DFT results

orthorhombic EuAuGe (Imm2) by DFT-r2SCAN -> average volume per atom 22.3 Å³/atom [observed: volume 22.27 Å³/atom (diffraction)]
DyGa (Cmcm) by DFT-PBE -> average volume per atom 24.0 Å³/atom [observed: volume 24.02 Å³/atom (diffraction)]
trigonal K$_{2}$PdF$_{6}$ (P-3m1) by r2SCANh -> average volume per atom 14.4 Å³/atom [observed: volume 14.68 Å³/atom (diffraction)]
tetragonal TiMnSb$_{4}$ (I422) by DFT-r2SCAN -> average volume per atom 21.8 Å³/atom
IrSb2 (Pa-3) by DFT-PBE -> average volume per atom 22.8 Å³/atom
monoclinic RuPSe (P2$_{1}$/c) by DFT-r2SCAN -> average volume per atom 16.4 Å³/atom
rhombohedral V$_{2}$CoB$_{6}$ (R-3m) by DFT-r2SCAN -> average volume per atom 7.8 Å³/atom
tetragonal Mn$_{8}$Al$_{9}$Si$_{7}$ (P4mm) by DFT-r2SCAN -> average volume per atom 12.1 Å³/atom
hexagonal KBeAs (P-6m2) by DFT-r2SCAN -> average volume per atom 22.6 Å³/atom
orthorhombic BiCdS$_{2}$Cl (Pnma) by DFT-r2SCAN -> average volume per atom 24.2 Å³/atom [observed: volume 23.76 Å³/atom (293 K, diffraction)]
NdFe4Sb12 (Im-3) by DFT-r2SCAN -> average volume per atom 22.7 Å³/atom
triclinic SbOCl$_{2}$ (P-1) by r2SCAN+D4 -> average volume per atom 24.3 Å³/atom
monoclinic Mg$_{2}$ScO$_{2}$(BO$_{3}$) (Cm) by DFT-r2SCAN -> average volume per atom 10.1 Å³/atom
Ca2MoCl6 (Pmma) by r2SCAN+U+rVV10 -> average volume per atom 25.7 Å³/atom
hexagonal GdReN$_{3}$ (P6$_{3}$/mmc) by DFT-r2SCAN -> average volume per atom 13.1 Å³/atom
tetragonal Mn$_{3}$SbN (P-4m2) by DFT-r2SCAN -> average volume per atom 14.9 Å³/atom